Ca2InGe [Fmmm]
functional: PBE+D3
cell volume per atom: 25 Å3/atom

monoclinic CdMgO<sub>3</sub>Zn [Cm], +3% uniaxial deformation along [001]
functional: MACE-MPA-0+D3(BJ) (machine-learned potential)
cell volume per atom: 13 Å3/atom

tetragonal ordered Cs<sub>0.5</sub>Rb<sub>0.5</sub> [P4/mmm], (100) biaxial strain, ε = +3%
functional: DFT-PBE
cell volume per atom: 108 Å3/atom

Sn2Si2S4TeSe3, sheet
functional: DFT-PBE
remark: doubtful
E<sub>vac</sub> − E<sub>F</sub>: 5.2 eV

ZrO2 [P42/nmc], +4.5% shear strain between [001] and [100]
functional: DFT-PBE
strain energy E<sub>s</sub>: 0.840 meV per atom
shear stress τ: 0.489 GPa

wurtzite BP, (0001) biaxial strain, ε = -2%
functional: PET-OMat-S+D3(BJ) (machine-learned potential)
cell volume per atom: 11 Å3/atom
expt.: unstrained BP (F-43m): volume 11.77 Å³/atom (diffraction)

orthorhombic Si<sub>4</sub>TaZr [F222]
functional: DFT-PBEsol
E<sub>form</sub>: -0.6 eV per atom

tetragonal Cs<sub>2</sub>Cu<sub>2</sub>Se<sub>4</sub>Ti [P4<sub>2</sub>/mcm], under an applied pressure of 1.5 GPa
functional: DFT-PBEsol
unit-cell edge length a: 5.714 Å
cell length c: 13.98 Å
theoretical density: 5.507 g/cm3
average nearest-neighbor distance: 2.660 Å
minimum first-shell distance around Cs: 3.564 Å
longest Cs–neighbour distance in the first coordination sphere: 4.166 Å
expt.: Cs2Cu2Se4Ti (P42/mcm) at ambient pressure: a = 5.852, c = 14.234 Å (153 K, diffraction)

tetragonal ClFSr [P4/nmm], keeping the BaFCl lattice
functional: PBE+rVV10L
theoretical lowest direct bandgap: 4.898 eV

HfVTi2O8 [Cmmm], -1.6% uniaxial strain along [100]
functional: SevenNet-0 (machine-learned potential)
strain energy E<sub>s</sub>: 2.907 meV per atom
uniaxial stress σ (positive in tension): -5.222 GPa

rhombohedral Ag<sub>2</sub>O<sub>6</sub>SbTa [R-3]
functional: DFT-PBEsol
cell volume per atom: 12 Å3/atom

monoclinic As<sub>3</sub>Ga<sub>5</sub>InP<sub>3</sub> [Cm], (001) biaxial strain, ε = -0.75%
functional: PBEsol+D3(BJ)
hole effective mass m<sub>h</sub>* harmonically averaged over directions: 0.160 m₀